Calculated properties

According to PBEsol, TaSi$_2$C$_3$ [P3m1, No. 156] has a mean atomic volume of 12 Å³/atom.
At the RPBE level, AgAu [Pm, No. 6] shows a mean atomic volume of 19 Å³/atom.
At the PET-OMat-S (machine-learned potential) level, Cu$_3$AsS$_4$ [Pmn2$_1$, No. 31] ((001) biaxial strain, ε = +1.5%) shows a mean atomic volume of 19 Å³/atom. As measured, unstrained Cu3AsS4 (Pmn21) has a volume of 18.37 Å³/atom (diffraction).
According to vdW-DF-C09, FeBaCO$_2$ [P4/mmm, No. 123] has a mean atomic volume of 12 Å³/atom.